DFT results

O3-RhNaO2 (No. 166) / DFT-r2SCAN / net magnetic moment μ 0.00 μB/atom
Fe4Mo3O14 (I-42m) / r2SCAN+U / net magnetic moment μ 0.00 μB/atom
Mo9O26Cl2 (No. 8) / r2SCAN+rVV10 / net magnetic moment μ 0.00 μB/atom
Au2CoFe (No. 139) / DFT-r2SCAN (remark: the magnetic order is undecided) / net magnetic moment μ 1.29 μB/atom
Rh2Si3Bi (No. 11) / DFT-r2SCAN / net magnetic moment μ 0.00 μB/atom
Ni2BaCl6 (No. 2) / r2SCAN+U (remark: the magnetic order is undecided) / net magnetic moment μ 0.00 μB/atom
Al5GaFe6 (No. 65) / DFT-r2SCAN / net magnetic moment μ 0.00 μB/atom
TiK2O2S (No. 63) / r2SCAN+rVV10 / net magnetic moment μ 0.00 μB/atom
Bi2Ba3O7 (No. 139) / DFT-r2SCAN / net magnetic moment μ 0.00 μB/atom
Th2C3 (I-43d) / DFT-r2SCAN / net magnetic moment μ 0.00 μB/atom
Ru15O32 (No. 69) / DFT-r2SCAN / net magnetic moment μ 0.02 μB/atom
In2Pt2Te5 (No. 147) / r2SCAN+rVV10 / net magnetic moment μ 0.00 μB/atom
Mg2BaTe3 (No. 71) / DFT-r2SCAN / net magnetic moment μ 0.00 μB/atom
WY2N4 (No. 139) / DFT-r2SCAN / net magnetic moment μ 0.00 μB/atom
CrAg2Si (No. 216) / DFT-r2SCAN (remark: the magnetic order is undecided) / net magnetic moment μ 0.93 μB/atom
Y2Mn2O7 (Fd-3m) / DFT-r2SCAN / net magnetic moment μ 0.55 μB/atom [measured: saturation moment per atom 0.4818 μB (powder, 5 K, magnetization versus field)]
Bi2PdCo2 (No. 139) / DFT-r2SCAN / net magnetic moment μ 0.69 μB/atom
FeCoSr4N4 (No. 38) / DFT-r2SCAN / net magnetic moment μ 0.00 μB/atom
CoRu5 (P-6m2) / DFT-r2SCAN / net magnetic moment μ 0.00 μB/atom
Mn2NbGa (Fm-3m) / r2SCAN+rVV10 / net magnetic moment μ 1.37 μB/atom
BeCd2O3 (No. 29) / DFT-r2SCAN / net magnetic moment μ 0.00 μB/atom
calcium scandium oxide (No. 59) / DFT-r2SCAN / net magnetic moment μ 0.00 μB/atom
SnNiTe3 (No. 148) / r2SCAN+rVV10 / net magnetic moment μ 0.00 μB/atom
MgAl3O (P-3m1) / DFT-r2SCAN / net magnetic moment μ 0.00 μB/atom